First-principles data

- hexagonal AlW6SiC4 [P-6m2]: PET-OMat-S (machine-learned potential) bulk modulus B0 251 GPa
- orthorhombic ordered Ge0.5Si0.5O2 [Cmmm], +1% axial strain in the [010] direction: PBEsol V/N 9 A^3/atom
- monoclinic SnHfSi2O8 [Pm], +1% (001) biaxial strain: CHGNet 0.3.0+D3(BJ) (machine-learned potential) V/N 10 A^3/atom
- cubic AlZr3 [Pm-3m]: PBEsol+SOC calculated VBM–CBM gap 0.0 eV; vs lab value: band gap 0 eV (a metal, no gap)
- rhombohedral Ag2I3 [R-3c]: PBE V/N 33 A^3/atom
- alpha-trigermanium tetranitride: MACE-MPA-0 (machine-learned potential) G_VRH 80.01 GPa, Hill Young's modulus EH 205.9 GPa, C11 270.5 GPa, C12 108.5 GPa, C13 99.19 GPa, C33 294.7 GPa; vs lab value: Ge3N4 (Fd-3m): shear modulus 188 GPa (laser ultrasonics)
- monoclinic Ag8YCs [C2/m]: PBE density of electronic states g(E) within roughly 0.2 eV on either side of the Fermi level 0.375 states/eV per atom
- orthorhombic PbSnSTe [Pmn21], -1% (010) biaxial strain: rev-vdW-DF2 V/N 29 A^3/atom
- rhombohedral Mg2PCl [R3m], +2.4% (0001) biaxial strain: HSE06@PBE calculated Eg (direct) 1.034 eV
- orthorhombic Al2In2P3Sb [Cmm2], P2 configuration: PET-MAD-S 1.6+D3(BJ) (machine-learned potential) V/N 25 A^3/atom
- tetragonal SnTiSr2O6 [I4/m]: PBE a-axis lattice constant 5.655 angstrom, c 8.117 angstrom, ρ 5.601 g cm⁻³, mean NN distance 2.117 angstrom, shortest bond length from Sr to its first coordination sphere 2.627 angstrom, distance from Sr to its farthest first-shell neighbor 3.091 angstrom
- rhombohedral FeBiLaScO6 [R3]: BLYP maximum atom-resolved spin moment 3.886 Bohr magnetons
- monoclinic zinc metavanadate [C2], +2.4% (001) biaxial strain: PBE0 (remark: doubtful: this method may have relaxed the cell to another structure than the given one) calculated VBM–CBM gap 4.7 eV; vs lab value: unstrained ZnV2O6 (C2/m): band gap 2.09 eV (powder, diffuse reflectance)
- Sn2GeSi2 [R3m]: MACE-MPA-0 (machine-learned potential) bulk modulus B0 56 GPa
- YTaO4 [P-4m2]: PBEsol E_f -3.1 eV atom⁻¹; vs lab value: YTaO4 (M' monoclinic, P2/c): formation enthalpy -2067 kJ/mol (powder, 298 K, oxide melt solution calorimetry with literature oxide enthalpies)
- tetragonal ordered Sc0.5Ga0.5N [P4/mmm], uniaxially strained by -2.4% along [100], zero transverse strain: PBEsol E_strain 8.760 meV atom⁻¹, uniaxial stress σ (positive in tension) -11.22 GPa